Task: estimate the PBE result for rhodochrosite (MnCO3) (under biaxial strain of -2% in the (0001) plane).
Answer: mean atomic volume 10.3 Å³/atom
Experimentally, unstrained MnCO3 (R-3c) has a volume of 10.28 Å³/atom (diffraction).

Q: What does RPBE give for D03 Fe3Ge?
A: The mean atomic volume is 12.1 Å³/atom.
Measurements on Fe3Ge (P63/mmc) find a volume of 12.21 Å³/atom (diffraction).

Task: estimate the LDA result for 2H-WSe2 (P6_3/mmc, hexagonal) (uniaxial [11-20] strain of +3%).
Answer: mean atomic volume 19.9 Å³/atom
As measured, unstrained WSe2 (P63/mmc) has a volume of 20.26 Å³/atom (diffraction).

Task: estimate the GFN1-xTB (tight binding) result for GaAlP2 (P-4m2).
Answer: mean atomic volume 22.0 Å³/atom

Task: estimate the MEAM (force field) result for AlN (Fm-3m) (-3% biaxial strain in the (110) plane).
Answer: mean atomic volume 8.1 Å³/atom
Experimentally, unstrained AlN (P63mc) has a volume of 10.43 Å³/atom (diffraction).

Q: What does PBE give for ordered Ge0.5Si2.5N4 (Pm, monoclinic) (uniaxial [100] strain of -0.8%)?
A: The mean atomic volume is 10.9 Å³/atom.

Q: What does PBEsol give for CdAl2HfO6 (P-3m1, trigonal)?
A: The mean atomic volume is 11.2 Å³/atom.

Task: estimate the SevenNet-0 (machine-learned potential) result for ordered Sr0.5Ca0.5NbO3 (P4/mmm, tetragonal).
Answer: mean atomic volume 13.5 Å³/atom

Task: estimate the PBEsol result for Ru2CoRh (Pmm2, orthorhombic) (remark: not the ground state).
Answer: mean atomic volume 12.7 Å³/atom

Task: estimate the rev-vdW-DF2 result for CrFeBr4 (Cm).
Answer: mean atomic volume 25.0 Å³/atom

Q: What does PBEsol give for MnNiP (P-62m) (+2.4% biaxial strain in the (10-10) plane)?
A: The mean atomic volume is 11.2 Å³/atom.

Q: What does PBE give for AgAl (R-3m, rhombohedral) (relaxed from R-3m)?
A: The mean atomic volume is 17.0 Å³/atom.
Measurements on it find a volume of 17.18 Å³/atom (diffraction).

Task: estimate the SevenNet-l3i5 (machine-learned potential) result for Ba3Zr2SnO9 (P4/mmm) (at 4 GPa).
Answer: mean atomic volume 14.8 Å³/atom

Q: What does PBEsol give for NaScN2I2 (P4/mbm, tetragonal)?
A: The mean atomic volume is 28.3 Å³/atom.

Task: estimate the PBEsol result for alpha-quartz GeO2.
Answer: mean atomic volume 13.6 Å³/atom
In experiments on it, the volume is 13.53 Å³/atom (diffraction).

Q: What does WC give for CuCd2GaS4 (Cm, monoclinic)?
A: The mean atomic volume is 21.8 Å³/atom.

Task: estimate the SevenNet-l3i5 (machine-learned potential) result for Hf2Ti3Mo3N8 (Pm) (at 10 GPa).
Answer: mean atomic volume 10.2 Å³/atom

Q: What does r2SCAN+rVV10 give for HfGeTi2O8 (Pmm2, orthorhombic)?
A: The mean atomic volume is 10.9 Å³/atom.

Q: What does rev-vdW-DF2 give for WMo3S8 (Imm2) (-2% uniaxial strain along [001])?
A: The mean atomic volume is 17.7 Å³/atom.

Q: What does PBE+U give for Gd6Ru2Ga (Immm, orthorhombic)?
A: The mean atomic volume is 26.2 Å³/atom.

Q: What does PBE give for BaSrPI (R3m, rhombohedral)?
A: The mean atomic volume is 38.2 Å³/atom.

Q: What does PBEsol give for ordered Sc0.5Al0.5N (P4/mmm, tetragonal)?
A: The mean atomic volume is 9.9 Å³/atom.

Q: What does PBE give for ordered Hf0.5Zr0.5C (P4/mmm, tetragonal) (uniaxial [100] strain of -3%)?
A: The mean atomic volume is 12.6 Å³/atom.

Q: What does PBE give for Tm2Mn12InSn11 (P-6m2)?
A: The mean atomic volume is 17.7 Å³/atom.

Task: estimate the PET-MAD-S 1.6 (machine-learned potential) result for ordered Ba0.5Sr0.5HfO3 (Fm-3m, cubic) (under biaxial strain of +0.5% in the (111) plane).
Answer: mean atomic volume 14.4 Å³/atom

Q: What does r2SCAN+rVV10 give for BN (P-6m2, hexagonal)?
A: The mean atomic volume is 8.7 Å³/atom.
As measured, BN (F-43m) has a volume of 5.91 Å³/atom (diffraction).

Task: estimate the PBE+D3(BJ) result for MgSnO2 (P4mm, tetragonal) (remark: doubtful).
Answer: mean atomic volume 17.1 Å³/atom

Task: estimate the PBE result for ordered ZnSe0.25Te0.75 (I-42m, tetragonal).
Answer: mean atomic volume 28.6 Å³/atom

Q: What does vdW-DF give for MgV2O6 (C2/m) (at 4 GPa)?
A: The mean atomic volume is 11.4 Å³/atom.
Experiment gives MgV2O6 (C2/m) at ambient pressure a volume of 11.28 Å³/atom (diffraction).

Q: What does SevenNet-0 (machine-learned potential) give for Pt2NiCu3 (Cm, monoclinic) (under biaxial strain of -2% in the (001) plane)?
A: The mean atomic volume is 12.7 Å³/atom.

Task: estimate the PBEsol result for Ga3Al3Sb2N4 (Cm).
Answer: mean atomic volume 15.0 Å³/atom

Task: estimate the PBE result for PdCrO2 (R-3m, rhombohedral) (remark: not the ground state).
Answer: mean atomic volume 11.6 Å³/atom